Simulation summary

Task: estimate the r²SCAN result for MnFe2Ni3 (space group C2/m, No. 12) (remark: doubtful: it includes the strain energy of another functional's geometry).
Answer: heat of formation -0.1 eV atom⁻¹

Q: What does PBEsol give for FePtNi (space group P3m1, No. 156) ((11-20) plane strained biaxially by +1.6%)?
A: The density of states within about 0.2 eV of the Fermi energy is 0.878 states/eV per atom, the average vF is 3.958 10⁵ m/s, the electron spin polarization in an energy window around EF is -58.49 % and the max. atomic spin moment ms is 2.797 μB.

Task: estimate the PBE result for PbZrO3 (space group P4mm, No. 99) ((001) plane strained biaxially by -2.25%) (remark: without LO-TO splitting).
Answer: ω_max(Γ) 567 1/cm

Q: What does GFN1-xTB (tight binding) give for WMoSe4 (space group P-3m1, No. 164)?
A: The computed electronic band gap is 1.0 eV.
Measurements on Mo0.5W0.5Se2 (monolayer, P63/mmc) find an optical gap of 1.57 eV (monolayer, 300 K, photoluminescence).

Q: What does PBEsol give for a sheet of WMoS3Se (+1.6% uniaxial strain in its plane, at right angles to a shortest lattice vector, other dimensions held) (remark: doubtful)?
A: The directionally averaged hole effective mass (harmonic mean) is 0.495 m_e.

Q: What does PBE+D3(BJ) give for FeNbS4 (space group P-6m2, No. 187)?
A: The V/N is 17 A^3/atom.

Task: estimate the PBE result for TaNb2V3N6 (space group Pm, No. 6).
Answer: computed electronic band gap 0.0 eV

Q: What does GW (G0W0@PBE) give for rock-salt AgCl?
A: The computed electronic band gap is 2.2 eV.
In the lab, it shows a band gap of 3.2 eV (indirect).

Task: estimate the PBE+D3(BJ) result for MoReS2Se2 (space group Cm) (+0.8% biaxial strain in the (100) plane).
Answer: V/N 18 A^3/atom

Task: estimate the vdW-DF-C09 result for D022 TaAl3 (space group I4/mmm) (+2% uniaxial strain along [001]).
Answer: density of states within about 0.2 eV of the Fermi energy 0.163 states/eV per atom, average vF 3.502 10⁵ m/s, ΔE vs. the undeformed cell 5.100 meV/atom and uniaxial stress σ (positive in tension) 5.085 GPa

Q: What does mBJ give for HfMoO5 (space group Pm, No. 6) ((001) plane strained biaxially by +1.5%)?
A: The computed direct band gap is 0.919 eV.

Q: What does WC give for HfTaTi2O8 (space group Cmmm)?
A: The total magnetic moment per atom is 0.1 μB/atom.